## Mo2Co3Ag (P-6m2), on the lattice of Mo2Co3Ni
MACE-MPA-0 (machine-learned potential) results
remark: without LO-TO splitting
highest-frequency Γ mode without LO–TO splitting: 281 cm⁻¹

## Ga2S5 (C2/m)
HSE06+D3(BJ) results
bulk elastic modulus: 27 GPa

## MoBr6 (R-3, rhombohedral)
r2SCAN+rVV10 results
lowest zone-centre optic mode frequency (negative when imaginary): 52.39 cm⁻¹

## hcp Au (P6_3/mmc, hexagonal), uniaxial [11-20] strain of +1%
r2SCAN meta-GGA results
density of states N(E) averaged over approximately EF ± 0.2 eV: 0.279 states/eV per atom
average band velocity magnitude at EF: 13.97 10⁵ m/s

## ZrLaN2I (P2_1/m, monoclinic), P = 2 GPa
DFT (PBEsol) results
computed band gap: 1.75 eV

## InZnAsTe (R3m, rhombohedral)
PET-OMAD-S (machine-learned potential) results
shear modulus (VRH average): 23.42 GPa
isotropic Young's modulus in the Voigt–Reuss–Hill (VRH) scheme: 60.74 GPa
elastic tensor component C11: 87.95 GPa
elastic tensor component C12: 33.92 GPa
elastic tensor component C13: 27.65 GPa
elastic tensor component C33: 94.32 GPa

## Ga3P2Sb (I-4m2, tetragonal), P = 6 GPa
r2SCAN meta-GGA results
a: 3.922 Å
cell length c: 16.63 Å
density: 5.099 g/cm3
average distance from each atom to its closest neighbor: 2.372 Å
minimum first-shell coordination distance d_min of Sb: 2.530 Å
maximum distance from Sb to its first-shell neighbors: 2.530 Å

## InCuCd2Se4 (Cm, monoclinic)
SG4 results
formation energy: -0.43 eV per atom

## MgAgAs-type SnAuSc
r2SCAN meta-GGA results
computed minimum direct energy gap: 1.481 eV

## Zr4C2AsSe (P-6m2, hexagonal)
AM05 results
density of states N(E) averaged over approximately EF ± 0.2 eV: 0.388 states/eV per atom

## Pb2CsF5 (I4/mmm, tetragonal), uniaxial [100] strain of +0.8%
r2SCAN meta-GGA results
remark: without LO-TO splitting
highest-frequency Γ mode without LO–TO splitting: 310 cm⁻¹

## BeO (P6_3/m, hexagonal), P = 4.5 GPa
HSE06 hybrid DFT results
computed minimum direct energy gap: 8.475 eV
experimental value: BeO (bromellite, P63mc) at ambient pressure: band gap 10.2 eV

## CdScTlF6 (P312, trigonal)
DFT (PBEsol) results
lowest zone-centre optic mode frequency (negative when imaginary): 50.01 cm⁻¹
one-third of the trace of the high-frequency dielectric tensor: 2.506
polarization-averaged long-wavelength refractive index: 1.583
signed birefringence (nε − nω): -0.036

## CuNiRhZr (Pmmm, orthorhombic), uniaxial [001] strain of +4.5%
DFT (PBEsol) results
lowest zone-centre optic mode frequency (negative when imaginary): 139.2 cm⁻¹

## MnSnS4 (P2/m), +4.5% shear strain between [010] and [001]
optB88-vdW results
magnetization M: 0.49 μB/atom

## Ta4Ti4SiGe3 (Amm2, orthorhombic), biaxial ε∥ = +2.4%, (100) plane
DFT (PBEsol) results
maximum distance from Ge to its first-shell neighbors: 2.796 Å
perpendicular strain ε⊥ along the (100) normal: -0.925 %

## GaAlIn2Se6 (P1, triclinic)
DFT (PBEsol) results
shear modulus (VRH average): 16.26 GPa
isotropic Young's modulus in the Voigt–Reuss–Hill (VRH) scheme: 40.59 GPa
maximum zone-centre vibrational frequency of the computational cell: 395.3 cm⁻¹
mixing energy relative to InAlSe3 and InGaSe3 in the Cc structure: 0.472 meV/atom
ν (Hill average): 0.248
longitudinal sound velocity vl (polycrystalline): 3.120 km s⁻¹

## HgCsBrCl2 (P2_1/m, monoclinic)
DFT (PBEsol) results
formation energy: -1.23 eV per atom

## rock-salt SrO, +1.6% biaxial strain parallel to (001), zero out-of-plane strain
r2SCAN meta-GGA results
total (electronic + ionic) dielectric constant: 19.4
experimental value: unstrained SrO (Fm-3m): static permittivity 13.3 (273 K, dielectric measurement at 2 MHz)

## Sn2AlLa (P-3m1, trigonal)
HSE06 hybrid DFT results
volume: 28.1 A^3/atom

## TiAg2BeSe4 (I-42m, tetragonal)
r2SCAN meta-GGA results
lowest zone-centre optic mode frequency (negative when imaginary): 45.20 cm⁻¹

## CuLuO2 (R-3m, rhombohedral), biaxial ε∥ = +1%, (10-10) plane
MS0 results
E(ε) − E(0): 1.773 meV/atom
average in-plane stress (tensile positive): 2.741 GPa

## Au2CuIn (I4/mmm)
DFT (PBEsol) results
elastic tensor component C13: 137.1 GPa
elastic tensor component C33: 152.2 GPa
elastic tensor component C44: 40.45 GPa
unscreened plasma energy averaged over polarisation directions: 8.874 eV
unscreened plasma energy in the basal plane: 8.714 eV
intraband plasma energy for polarisation parallel to the c axis: 9.186 eV

## Nb4Li3 (P6/mmm)
MACE-MPA-0 (machine-learned potential) results
remark: doubtful: the cell is unstable against strain in DFT
shear modulus (VRH average): 29.11 GPa
isotropic Young's modulus in the Voigt–Reuss–Hill (VRH) scheme: 78.09 GPa
elastic tensor component C11: 120.2 GPa
elastic tensor component C12: 77.05 GPa
elastic tensor component C13: 47.94 GPa
elastic tensor component C33: 152.4 GPa